Calculated properties

GGA-PBEsol gives Ag2NiSn(100) (space group P4/nmm, tetragonal) (8.3 Å thick film) an average DOS within approximately ±0.2 eV of the Fermi level of 0.443 states/eV per atom.
RPBE gives CoMg2 (space group P6_222, hexagonal) a net magnetic moment μ of 0.34 μ_B/atom.
SCAN gives NaAlO2 (space group Pna21) a calculated electronic band gap of 4.30 eV.
SCAN gives CdGeO6SnZn (space group R3, rhombohedral) (remark: doubtful: it includes the strain energy of another functional's geometry) a formation energy referenced to the R3 phases of CdZnSn2O6 and CdZnGe2O6 of 15.27 meV/atom.
PBE+D3(BJ) gives an ultrathin sheet of GaInSe2 (space group R3m, rhombohedral) (2-layer-thick film) (remark: doubtful) an ionisation energy of 5.37 eV.
GGA-PBE gives Al5Cu2Ni2Pt (space group P3m1, trigonal) an average DOS within approximately ±0.2 eV of the Fermi level of 0.316 states/eV per atom.
PBE+D3(BJ) predicts that a Ge_Ga center (site 1 of 5) in AlAsGa5P5 (space group Pm, monoclinic) (1 out of 10) (remark: doubtful: it includes the strain energy of another functional's geometry) has a substitutional energy of 1.52 eV.
SCAN predicts that a F_O center (next to 2 Ti) in N2OSiTi (space group Cm, monoclinic) (F doping level: 25%) has a calculated maximum bandgap in the neighbourhood of the Fermi energy of 2.295 eV and a calculated E_gap (HOMO-LUMO) of 0.000 eV.
LDA predicts that Pt5Rh3 (space group I4/mmm, tetragonal) (remark: doubtful: the average over energy may be far from the value at the Fermi level itself, and can even change the other way) has an average DOS within approximately ±0.4 eV of the Fermi level of 1.552 states/eV per atom.
GGA-PBE predicts that C2NbTa(11-20) (space group P-6m2, hexagonal) (7.4 Å thick film) has a surface formation energy of 2.28 J/m2.
GGA-PBE predicts that InN3Ti2 (space group P-3m1, trigonal) has an average DOS within approximately ±0.4 eV of the Fermi level of 0.285 states/eV per atom.
PW91 predicts that gamma-copper(I) bromide(110) (11.8 Å thick film) (remark: doubtful: the cells may differ in a second way, such as a distortion that only some of them made, so their differences needn't come from the stated change) has an ionisation energy of 5.44 eV.
r²SCAN gives C2Cs2Pt(11-20) (space group P-3m1, trigonal) (8.6 Å thick film) an ionisation energy of 2.06 eV.
rev-vdW-DF2 predicts that an ultrathin sheet of HfPtS2Se2 (space group Pm, monoclinic) (1L nanosheet) has an average distance from each atom to its closest neighbor of 2.480 angstrom, a vertical height h between the lowest and highest atoms of 3.304 angstrom, a cell parameter a of 3.647 angstrom and a b-axis lattice constant of 5.981 angstrom.
GGA-PBE gives CdSnTe2(11-20) (space group R-3m, rhombohedral) (4.4 Å thick film) an average distance from each atom to its closest neighbor of 2.846 angstrom, a separation of the film's two opposite outermost atomic planes of 2.506 angstrom and a minimum interatomic distance of 2.818 angstrom.
GGA-PBEsol predicts that a Si_B center in BNa2O3Rb (space group Pmmn, orthorhombic) (1 out of 4) has a cell spin magnetic moment of 1 μB and a largest atomic spin magnetic moment of 0.065 μB.
As measured, AlAs (F-43m) has a band gap of 2.17 eV (298 K). SCAN gives wurtzite AlAs (space group P63mc) a calculated maximum bandgap in the neighbourhood of the Fermi energy of 2.068 eV and a calculated E_gap (HOMO-LUMO) of 2.068 eV.
Measurements on TlCl (Fm-3m) find a density of 6.37 g/cm³ (NaCl structure). Measurements on TlCl (Fm-3m) find a = 6.3 Å (film). GGA-PBE gives thallium chloride (space group Fm-3m, cubic) a cell parameter a of 6.519 angstrom, a density of 5.750 g/cm3, an average distance from each atom to its closest neighbor of 3.259 angstrom and a minimum interatomic distance of 3.259 angstrom.
PET-OMat-S (machine-learned potential) predicts that PtNiSi2 (space group Pmn21) has an average volume per atom of 13.8 Å³ per atom.
r²SCAN gives epsilon-AuSn2 (remark: doubtful: the average over energy may be far from the value at the Fermi level itself, and can even change the other way) an average DOS within approximately ±0.4 eV of the Fermi level of 0.307 states/eV per atom.
HSE predicts that AsGa3Sb2(100) (space group I-4m2, tetragonal) (4.2 Å thick film) has an ionisation energy of 5.21 eV.
GGA-PBE predicts that a Cu_Zn center in Mg2S3Zn (space group Immm, orthorhombic) (1 out of 5) has a cell parameter a of 3.655 angstrom, a b-axis lattice constant of 5.234 angstrom, a c of 10.98 angstrom, an average distance from the impurity site to the 6 nearest atoms of 2.571 angstrom and an atomic volume change ΔΩ/Ω0 of 0.315 %.
GGA-PBEsol predicts that Ti substituting for Nb (3-fold site) in NaLiNb2O6 (space group R3) (1 in 8) has a cell parameter a of 5.256 angstrom, a c of 14.80 angstrom, an average distance from the impurity site to the 3 nearest atoms of 1.860 angstrom and an atomic volume change ΔΩ/Ω0 of -0.778 %.
r²SCAN predicts that an Al_Ge center in Ge2N8SiSn3 (space group Imm2, orthorhombic) (1 out of 4) has a cell parameter a of 6.043 angstrom, a b-axis lattice constant of 6.104 angstrom, a c of 8.548 angstrom, an average distance from the impurity site to the 6 nearest atoms of 2.061 angstrom and an atomic volume change ΔΩ/Ω0 of -0.372 %.